Task: estimate the DFT-HSE06 result for rhombohedral Ca4MgS3Te2 (space group R-3m).
Answer: calculated band gap 1.87 eV

Task: estimate the evGW0 result for Na2Li8O5 (space group I4/mmm).
Answer: calculated band gap 7.90 eV

Task: estimate the DFT-r2SCAN result for Na2Ti5O10 (space group P2/m).
Answer: calculated band gap 0.00 eV

Q: What does r2SCAN+rVV10 give for tetragonal Ga4KRh6Te2 (space group P4/mmm)?
A: The calculated band gap is 0.00 eV.

Task: estimate the DFT-HSE06 result for Hf3SnB8O20 (space group P1).
Answer: calculated band gap 5.13 eV

Task: estimate the DFT-r2SCAN result for rhombohedral O6Sr4V (space group R-3c).
Answer: calculated band gap 0.68 eV

Task: estimate the DFT-r2SCAN result for hexagonal LiRu9 (space group P-6m2).
Answer: calculated band gap 0.00 eV

Task: estimate the DFT-r2SCAN result for orthorhombic Ba5O11Ta2 (space group Cmcm).
Answer: calculated band gap 3.35 eV

Task: estimate the DFT-HSE06 result for trigonal In4Ra3Se5 (space group P-3m1).
Answer: calculated band gap 1.43 eV

Q: What does DD-r2SCANH with spin-orbit coupling give for monoclinic ordered Sr0.2Ca0.8O (space group C2/m)?
A: The calculated band gap is 6.53 eV.

Task: estimate the DFT-r2SCAN result for monoclinic O6Pb2SbY (space group C2).
Answer: calculated band gap 3.30 eV

Task: estimate the DFT-HSE06 result for TlInP2 (space group I-42d).
Answer: calculated band gap 0.41 eV

Task: estimate the DFT-r2SCAN result for ZrSb (space group P63/mmc) (no spin).
Answer: calculated band gap 0.00 eV

Task: estimate the DFT-HSE06 result for clinopyroxene GeMgO3.
Answer: calculated band gap 4.64 eV
In experiments on GeMgO3 (Pbca), the optical gap is 5.68 eV (polycrystal, 295 K, diffuse reflectance).

Q: What does DFT-HSE06 give for CaSiTeO6 (space group P312)?
A: The calculated band gap is 5.51 eV.

Task: estimate the DFT-HSE06 result for tetragonal CdMgSe4Zn2 (space group I-4).
Answer: calculated band gap 2.42 eV

Task: estimate the DFT-HSE06 result for KLaCu4O8 (space group I-4m2).
Answer: calculated band gap 2.51 eV

Task: estimate the DFT-HSE06 result for Hf2Mo2SiO12 (space group Pbcn).
Answer: calculated band gap 4.29 eV

Q: What does DFT-HSE06 give for rhombohedral Al8C7Hf (space group R-3m)?
A: The calculated band gap is 0.00 eV.

Q: What does DFT-HSE06 give for orthorhombic FGaO (space group Pmmn)?
A: The calculated band gap is 5.01 eV.

Q: What does DFT-r2SCAN give for trigonal O6SnV2 (space group P-31m)?
A: The calculated band gap is 0.00 eV.

Task: estimate the DFT-HSE06 result for monoclinic BiCo2S2Sb (space group P2_1).
Answer: calculated band gap 1.12 eV

Task: estimate the DFT-r2SCAN result for orthorhombic MnTe2 (space group Pnnm).
Answer: calculated band gap 0.00 eV

Task: estimate the DFT-HSE06 result for Hf4Se7S (space group P3m1).
Answer: calculated band gap 1.19 eV